Simulation summary

Q: What does GGA-PBEsol give for Ti2InC [P63/mmc] (-1% biaxial strain in the (0001) plane)?
A: The unit cell dimension a is 3.077 Å, the cell length c is 14.10 Å, the theoretical density is 6.397 g/cm^3, the mean distance to the closest neighbouring atom is 2.320 Å, the distance from titanium to the closest atom in its first coordination shell is 2.095 Å and the longest Ti–neighbour distance in the first coordination sphere is 2.095 Å.
Measurements on unstrained Ti2InC (P63/mmc) find a = 3.134, c = 14.077 Å (polycrystal, X-ray diffraction) and a density of 6.2 g/cm³ (theoretical density from lattice parameters).

Q: What does GGA-PBEsol give for SrMg2N2 [P-3m1, No. 164] (+0.8% biaxial strain in the (0001) plane)?
A: The unit cell dimension a is 3.634 Å, the cell length c is 6.290 Å, the theoretical density is 3.791 g/cm^3, the mean distance to the closest neighbouring atom is 2.285 Å, the distance from magnesium to the closest atom in its first coordination shell is 2.173 Å and the longest Mg–neighbour distance in the first coordination sphere is 2.228 Å.
In experiments on unstrained SrMg2N2 (P-3m1), a = 3.622, c = 6.359 Å.

Task: estimate the GGA-PBEsol result for ScInGaN3 [P3m1, No. 156].
Answer: unit cell dimension a 3.163 Å, cell length c 7.629 Å, theoretical density 6.820 g/cm^3 and mean distance to the closest neighbouring atom 2.204 Å

Q: What does GGA-PBEsol give for LaNi2P2 [I4/mmm, No. 139]?
A: The unit cell dimension a is 3.961 Å, the cell length c is 9.503 Å, the theoretical density is 7.089 g/cm^3 and the mean distance to the closest neighbouring atom is 2.439 Å.
When LaNi2P2 (I4/mmm) is measured, a = 4.007, c = 9.632 Å (diffraction).

Q: What does GGA-PBEsol give for hexagonal zinc sulfide?
A: The unit cell dimension a is 3.778 Å, the cell length c is 6.202 Å, the theoretical density is 4.220 g/cm^3, the mean distance to the closest neighbouring atom is 2.317 Å, the distance from zinc to the closest atom in its first coordination shell is 2.317 Å and the longest Zn–neighbour distance in the first coordination sphere is 2.320 Å.
Measurements on ZnS (P63mc) find a = 3.819, c = 6.247 Å (wurtzite) and a density of 4.09 g/cm³ (wurtzite 2H, X-ray density).

Task: estimate the GGA-PBEsol result for body-centered cubic barium.
Answer: unit cell dimension a 4.881 Å, theoretical density 3.922 g/cm^3, mean distance to the closest neighbouring atom 4.227 Å and average nearest-neighbor distance around Ba (CN = 8) 4.227 Å
Experiment gives it a = 5.019 Å (bcc, 293 K) and a density of 3594 kg/m³ (bcc).

Task: estimate the GGA-PBEsol result for InAlN2 [R-3m].
Answer: unit cell dimension a 3.076 Å, cell length c 15.28 Å, theoretical density 6.759 g/cm^3, mean distance to the closest neighbouring atom 2.140 Å, distance from aluminum to the closest atom in its first coordination shell 2.090 Å and longest Al–neighbour distance in the first coordination sphere 2.090 Å

Q: What does GGA-PBEsol give for t-zirconia (at 7.5 GPa)?
A: The unit cell dimension a is 3.550 Å, the cell length c is 5.090 Å, the theoretical density is 6.379 g/cm^3, the mean distance to the closest neighbouring atom is 2.072 Å, the distance from oxygen to the closest atom in its first coordination shell is 2.072 Å and the longest O–neighbour distance in the first coordination sphere is 2.072 Å.
As measured, ZrO2 (tetragonal, P42/nmc) at ambient pressure has a = 5.11 Å (face-centred fluorite-type cell) and a density of 6.1 g/cm³ (theoretical density).

Task: estimate the GGA-PBEsol result for Cd2STe [P-4m2, No. 115] (-0.75% biaxial strain in the (001) plane).
Answer: unit cell dimension a 4.337 Å, cell length c 6.206 Å, theoretical density 5.469 g/cm^3, mean distance to the closest neighbouring atom 2.617 Å, distance from sulfur to the closest atom in its first coordination shell 2.563 Å and longest S–neighbour distance in the first coordination sphere 2.563 Å

Task: estimate the r²SCAN result for hexagonal lanthanum oxysulfide [P-3m1, No. 164] (+0.8% biaxial strain in the (0001) plane).
Answer: unit cell dimension a 4.087 Å, cell length c 6.907 Å, theoretical density 5.682 g/cm^3, mean distance to the closest neighbouring atom 2.529 Å, distance from lanthanum to the closest atom in its first coordination shell 2.397 Å and longest La–neighbour distance in the first coordination sphere 2.443 Å
In experiments on unstrained La2O2S (Ce2O2S type, P-3m1), a = 4.052, c = 6.941 Å. In experiments on unstrained La2O2S (P-3m1), the density is 5.77 g/cm³.

Q: What does GGA-PBEsol give for β-brass (CuZn) [Pm-3m]?
A: The unit cell dimension a is 2.908 Å, the theoretical density is 8.701 g/cm^3 and the mean distance to the closest neighbouring atom is 2.519 Å.
When it is measured, a = 2.95 Å (β' (β-brass), CsCl type, 298 K) and the density is 8.32 g/cm³ (zhanghengite, calculated from X-ray cell).

Q: What does GGA-PBEsol give for TaWMo2 [P2/m, No. 10]?
A: The unit cell dimension a is 2.757 Å, the lattice constant b is 4.455 Å, the cell length c is 5.258 Å, the theoretical density is 14.53 g/cm^3, the mean distance to the closest neighbouring atom is 2.731 Å and the conventional unit-cell parameter β is 99.94 °.

Q: What does GGA-PBEsol give for c-boron nitride (at 8 GPa)?
A: The unit cell dimension a is 3.583 Å, the theoretical density is 3.582 g/cm^3, the mean distance to the closest neighbouring atom is 1.552 Å, the distance from boron to the closest atom in its first coordination shell is 1.552 Å, the longest B–neighbour distance in the first coordination sphere is 1.552 Å and the volumetric strain is -1.981 %.
Experiment gives BN (c-BN, F-43m) at ambient pressure a = 3.616 Å (298 K, X-ray structural analysis). Experiment gives BN (cubic (c-BN), F-43m) at ambient pressure a density of 3.49 g/cm³.

Task: estimate the GGA-PBEsol result for zinc silicon nitride (ZnSiN2) [P3m1, No. 156] (at 4.5 GPa).
Answer: unit cell dimension a 3.019 Å, cell length c 5.175 Å, theoretical density 4.939 g/cm^3, mean distance to the closest neighbouring atom 1.771 Å, distance from nitrogen to the closest atom in its first coordination shell 1.647 Å and longest N–neighbour distance in the first coordination sphere 2.054 Å

Q: What does GGA-PBEsol give for wurtzite AlN [P63mc] (at 4.5 GPa)?
A: The unit cell dimension a is 3.093 Å, the cell length c is 4.943 Å, the theoretical density is 3.324 g/cm^3, the mean distance to the closest neighbouring atom is 1.878 Å, the distance from aluminum to the closest atom in its first coordination shell is 1.878 Å and the longest Al–neighbour distance in the first coordination sphere is 1.890 Å.
In the lab, AlN (P63mc) at ambient pressure shows a = 3.112, c = 4.982 Å (300 K). In the lab, AlN (hexagonal, P63mc) at ambient pressure shows a density of 3.25 g/cm³ (293 K).

Q: What does GGA-PBEsol give for delafossite PtCoO2 (+3% biaxial strain in the (0001) plane)?
A: The unit cell dimension a is 2.895 Å, the cell length c is 17.43 Å, the theoretical density is 11.26 g/cm^3, the mean distance to the closest neighbouring atom is 1.928 Å, the distance from platinum to the closest atom in its first coordination shell is 1.979 Å and the longest Pt–neighbour distance in the first coordination sphere is 1.979 Å.
In experiments on unstrained PtCoO2 (delafossite, R-3m), a = 2.82, c = 17.8 Å.

Task: estimate the r²SCAN result for Rb2PtC2 [P-3m1, No. 164].
Answer: unit cell dimension a 5.405 Å, cell length c 5.203 Å, theoretical density 4.920 g/cm^3 and mean distance to the closest neighbouring atom 2.165 Å
When it is measured, a = 5.369, c = 5.224 Å (diffraction).

Task: estimate the GGA-PBEsol result for Ca3BN3 [P4/mmm, No. 123] (-3.6% biaxial strain in the (001) plane).
Answer: unit cell dimension a 3.392 Å, cell length c 8.274 Å, theoretical density 3.018 g/cm^3, mean distance to the closest neighbouring atom 1.896 Å, distance from nitrogen to the closest atom in its first coordination shell 1.350 Å and longest N–neighbour distance in the first coordination sphere 2.399 Å
When unstrained Ca3BN3 (P4/mmm) is measured, a = 3.549, c = 8.214 Å (diffraction).

Q: What does GGA-PBEsol give for zinc germanium nitride (ZnGeN2) [R-3m, No. 166] (+1.2% biaxial strain in the (0001) plane)?
A: The unit cell dimension a is 2.990 Å, the cell length c is 14.97 Å, the theoretical density is 7.135 g/cm^3, the mean distance to the closest neighbouring atom is 2.090 Å, the distance from germanium to the closest atom in its first coordination shell is 2.046 Å and the longest Ge–neighbour distance in the first coordination sphere is 2.046 Å.

Task: estimate the GGA-PBEsol result for rocksalt titanium carbide.
Answer: unit cell dimension a 4.292 Å, theoretical density 5.029 g/cm^3, mean distance to the closest neighbouring atom 2.146 Å and average nearest-neighbor distance around Ti (CN = 6) 2.146 Å
In experiments on it, a = 4.32 Å and the density is 4.91 g/cm³ (293 K).

Task: estimate the GGA-PBEsol result for SnSiGe2 [P-4m2].
Answer: unit cell dimension a 4.105 Å, cell length c 5.848 Å, theoretical density 4.922 g/cm^3 and mean distance to the closest neighbouring atom 2.481 Å

Q: What does GGA-PBEsol give for GaAlSb2 [P-4m2]?
A: The unit cell dimension a is 4.347 Å, the cell length c is 6.134 Å, the theoretical density is 4.874 g/cm^3 and the mean distance to the closest neighbouring atom is 2.657 Å.

Task: estimate the GGA-PBEsol result for TaWMo [I4mm, No. 107].
Answer: unit cell dimension a 3.177 Å, cell length c 9.578 Å, theoretical density 15.83 g/cm^3 and mean distance to the closest neighbouring atom 2.733 Å

Q: What does GGA-PBEsol give for hexagonal sodium phosphide?
A: The unit cell dimension a is 4.915 Å, the cell length c is 8.750 Å, the theoretical density is 1.813 g/cm^3, the mean distance to the closest neighbouring atom is 2.861 Å, the distance from sodium to the closest atom in its first coordination shell is 2.838 Å and the longest Na–neighbour distance in the first coordination sphere is 3.206 Å.
Experimentally, it has a = 4.98, c = 8.8 Å (Na3As type) and a density of 1.74 g/cm³ (hexagonal, calculated density).

Q: What does GGA-PBEsol give for SnGeO4 [I-4m2, No. 119]?
A: The unit cell dimension a is 3.878 Å, the cell length c is 9.705 Å, the theoretical density is 5.811 g/cm^3, the mean distance to the closest neighbouring atom is 1.925 Å, the distance from germanium to the closest atom in its first coordination shell is 1.865 Å and the longest Ge–neighbour distance in the first coordination sphere is 1.968 Å.

Task: estimate the GGA-PBEsol result for pyrite-type ruthenium disulfide [Pa-3, No. 205].
Answer: unit cell dimension a 5.579 Å, theoretical density 6.317 g/cm^3 and mean distance to the closest neighbouring atom 2.242 Å
Measurements on it find a = 5.6 Å (pyrite, 298 K, X-ray diffraction) and a density of 6.22 g/cm³ (laurite, from X-ray cell).

Q: What does GGA-PBEsol give for KLaS2 [R-3m] (at 3 GPa)?
A: The unit cell dimension a is 4.173 Å, the cell length c is 21.01 Å, the theoretical density is 3.806 g/cm^3, the mean distance to the closest neighbouring atom is 2.915 Å, the distance from potassium to the closest atom in its first coordination shell is 3.125 Å and the longest K–neighbour distance in the first coordination sphere is 3.125 Å.
When KLaS2 (R-3m) at ambient pressure is measured, a = 4.265 Å (X-ray diffraction).

Q: What does GGA-PBEsol give for rocksalt strontium telluride?
A: The unit cell dimension a is 6.606 Å, the theoretical density is 4.958 g/cm^3, the mean distance to the closest neighbouring atom is 3.303 Å and the average nearest-neighbor distance around Sr (CN = 6) is 3.303 Å.
In the lab, it shows a = 6.65 Å (rock salt) and a density of 4.83 g/cm³ (rock-salt).

Q: What does r²SCAN give for CaB6 [Pm-3m]?
A: The unit cell dimension a is 4.139 Å, the theoretical density is 2.457 g/cm^3 and the mean distance to the closest neighbouring atom is 1.867 Å.
Experimentally, CaB6 (Pm-3m) has a = 4.145 Å (cubic) and a density of 2.49 g/cm³ (298 K).

Task: estimate the GGA-PBEsol result for hcp cadmium.
Answer: unit cell dimension a 2.965 Å, cell length c 5.486 Å, theoretical density 8.937 g/cm^3, mean distance to the closest neighbouring atom 2.965 Å, distance from cadmium to the closest atom in its first coordination shell 2.965 Å and longest Cd–neighbour distance in the first coordination sphere 3.233 Å
Measurements on it find a = 2.98, c = 5.62 Å (hexagonal) and a density of 8.65 g/cm³ (distorted hexagonal).

Task: estimate the r²SCAN result for YGaN2 [P-4m2] (at 7.5 GPa).
Answer: unit cell dimension a 3.420 Å, cell length c 4.770 Å, theoretical density 5.553 g/cm^3, mean distance to the closest neighbouring atom 2.038 Å, distance from gallium to the closest atom in its first coordination shell 1.986 Å and longest Ga–neighbour distance in the first coordination sphere 1.986 Å

Task: estimate the GGA-PBEsol result for AgAl [P63/mmc, No. 194].
Answer: unit cell dimension a 2.924 Å, cell length c 8.779 Å, theoretical density 6.888 g/cm^3 and mean distance to the closest neighbouring atom 2.769 Å